{"formula": "CoCl2", "case": "free-standing 2D crystal", "xc": "rev-vdW-DF2", "ionization energy [eV]": 6.38}
{"formula": "tetragonal WMo3", "sg": "P4/mmm, No. 123", "xc": "optB88-vdW", "volume [Å³ per atom]": 16.0}
{"formula": "trigonal TiSnS2TeSe", "sg": "P3m1, No. 156", "case": "m/n superlattice, m = 1, n = 1", "xc": "PBE+D3(BJ)", "density [g/cm³]": 5.250, "mean distance to the nearest neighbour [Å]": 2.580, "lattice constant a [Å]": 3.649, "lattice constant c [Å]": 11.99, "mean distance from Se to its 3 nearest neighbours [Å]": 2.670, "mean distance from Te to its 3 nearest neighbours [Å]": 2.807}
{"formula": "HfTiZr2N4", "sg": "P2/m", "case": "2 + 2 superlattice", "xc": "PET-OMat-S (machine-learned potential)", "formation energy [eV per atom]": -1.78}
{"formula": "TiVMo2N4", "sg": "P-6m2", "case": "1 + 1 superlattice", "xc": "PET-OMat-S (machine-learned potential)", "bulk modulus [GPa]": 333}
{"formula": "monoclinic Mg2Zn2S2SeTe", "sg": "Pm, No. 6", "case": "m/n superlattice, m = 1, n = 1", "xc": "PBE", "density [g/cm³]": 3.761, "mean distance to the nearest neighbour [Å]": 2.469, "lattice constant a [Å]": 6.785, "lattice constant b [Å]": 4.095, "lattice constant c [Å]": 7.152, "β of the conventional cell [°]": 90.29}
{"formula": "monoclinic In3AlAs4", "sg": "Cm, No. 8", "xc": "GW (G0W0@PBE)", "computed band gap [eV]": 0.76}
{"formula": "MgTe", "sg": "Fm-3m", "xc": "PBEsol", "volume [Å³ per atom]": 26.2, "experiment": "MgTe (P63mc): volume = 32.42 Å³/atom (diffraction)"}